DFT results

We ran PET-OMat-S (machine-learned potential) on Hf₄GeC₂P [P6̄m2] and found that its cell volume per atom is 15.6 Å3/atom.
When Pt₂Sn₃ [R3̄c] is calculated with r2SCAN, the cell volume per atom is 22.9 Å3/atom. In experiments on Pt2Sn3 (P63/mmc), the volume is 21.08 Å³/atom (diffraction).
We ran MACE-MPA-0 (machine-learned potential) on Pd₃Au₄ [Immm] and found that its cell volume per atom is 16.9 Å3/atom.
We ran r2SCAN on Ta₃TiV₄Si₄ [I4mm] and found that its cell volume per atom is 14.5 Å3/atom.